crystal  space group  system  experiment  functional  remark  result
ZrNBr  -  sheet, -1% biaxial strain in its plane  -  DFT-LDA  -  calculated bandgap energy 1.86 eV
Mn4AuZn3  P4/mmm, tetragonal  -1% uniaxial strain along [100]  -  GGA-PBEsol  -  magnetic moment per atom 1.74 Bohr magnetons per atom
BaZrAu4Al4  P4mm, tetragonal  -  -  GGA-PBE  -  a 4.409 Å; lattice constant c 10.67 Å; volumetric mass density 9.004 g cm⁻³; avg. NN distance r_NN 2.693 Å; minimum first-shell distance around Zr 3.293 Å; longest Zr bond length in the first coordination shell 3.348 Å
FeNbS4  P-6m2, hexagonal  spins alternating (10-10) planes  -  PBE+D3(BJ)  -  magnetic moment per atom 0.00 Bohr magnetons per atom
ordered AlSe0.75S0.25  P3m1, trigonal  +1.6% biaxial strain in the (0001) plane, other dimensions held  -  PBEsol+D3(BJ)  -  energy relative to the unstrained structure 4.636 meV atom⁻¹; half-trace of the in-plane stress tensor (compression negative) 1.928 GPa
NaLiBi2O6  R3  -  -  DFT-LDA  doubtful  harmonic average of the effective mass of holes over crystal directions 5.438 m_e
In2GaAlSb4  R3m  -  -  PET-OMat-S (machine-learned potential)  -  enthalpy of formation -0.11 eV atom⁻¹
ordered Mn2Ga0.5Al0.5B2  Cmmm, orthorhombic  -  -  MACE-MPA-0 (machine-learned potential)  -  VRH shear modulus G 127.9 GPa; VRH Young's modulus 319.1 GPa
VSnS4  Cmmm  at 1 GPa  -  GGA-PBEsol  -  DOS within ~0.2 eV of E_F 0.382 states/eV per atom; spin polarization near E_F 62.76 %; maximum local spin moment 1.092 Bohr magnetons
LiCuZr4Sb6  I-42m  -3% uniaxial strain along [110]  -  GGA-PBEsol  -  mean transverse strain ε_trans 1.077 %
ordered Sr0.5Ca0.5CO3  Pmc21, orthorhombic  +2.25% biaxial strain in the (001) plane  -  GGA-PBEsol  doubtful  harmonic average of the effective mass of holes over crystal directions 3.658 m_e
cubic perovskite LiNbO3  -  -  LiNbO3 (R3c): smallest direct gap 4.12 eV (optical absorption)  HSE06@PBE  -  calculated lowest direct band-gap energy E_dir 4.382 eV
AgCuSe  Cmcm  -  AgCuSe (Pmmn): volume 17.57 Å³/atom (diffraction)  DFT-LDA  -  atomic volume 18.3 Å3/atom
Rb2KMn3F9  P63/mmc  -  -  PBE+U  -  maximum local spin moment 4.660 Bohr magnetons
Mn3GaN  Pm-3m, cubic  -  -  GGA-PBE  -  enthalpy of formation -0.31 eV atom⁻¹
GeSb2Te4  -  sheet  -  HSE  -  ionization potential (IP) 5.08 eV